First-principles data

compound	symmetry	system	functional	remark	result	observed
Mn3Ta2O8	C2/c	-	PBE+U	-	highest spin moment of any atom 4.580 μ_B	-
GdAuSb2	P4/nmm	-	PBE	-	DOS within ~0.2 eV of E_F 0.315 states/eV per atom; spin polarisation near the Fermi level -8.36 %; highest spin moment of any atom 7.069 μ_B	-
Al5Cu5Ru2	R3	-2% biaxial strain in the (0001) plane	PBE	-	out-of-plane strain normal to (0001) 1.496 %	-
Al3PAs2	P3m1	-	PBE	-	mean atomic volume 23 Å³ per atom	-
cubic AlLaO3	Pm-3m	+2% biaxial strain in the (001) plane	PET-OMat-S (machine-learned potential)	-	mean atomic volume 11 Å³ per atom	unstrained AlLaO3 (Pm-3m): volume = 11.11 Å³/atom (diffraction)
WNCl	-	2D slab	PBE	-	nearest-neighbor distance averaged over all atoms 2.202 Å; distance between the outermost atomic planes 2.720 Å; a-axis length 3.141 Å; Cl-site bond length averaged over the 3 nearest neighbours 2.629 Å	-
AlScYN3	Cm	+3% uniaxial strain along [010]	HSE06	-	calculated lowest direct band-gap energy E_dir 2.033 eV	-
zinc-blende ZnTe	-	-1% biaxial strain in the (001) plane	SevenNet-0 (machine-learned potential)	-	E_strained − E_unstrained 0.851 meV atom⁻¹; average of the two in-plane principal stresses (tension taken as positive) -0.463 GPa	-
L11 PdPt	R-3m	-	LAK	-	mean atomic volume 16 Å³ per atom	-
Ti2SnO6	C2	+1.5% biaxial strain in the (001) plane	PBEsol	-	longest Ti–neighbour distance in the first coordination sphere 1.815 Å; out-of-plane strain normal to (001) 0.267 %	-
Sn2CuAu	P3m1	-	PET-OMat-S (machine-learned potential)	-	Hill shear modulus 23.69 GPa; VRH-averaged elastic modulus E 64.02 GPa; stiffness matrix element C11 93.77 GPa; stiffness matrix element C12 60.72 GPa; stiffness matrix element C13 53.06 GPa; stiffness matrix element C33 128.1 GPa	-
Al8EuSr	Cmmm	-	PBE	doubtful	DOS within ~0.2 eV of E_F 0.342 states/eV per atom; spin polarisation near the Fermi level 21.40 %	-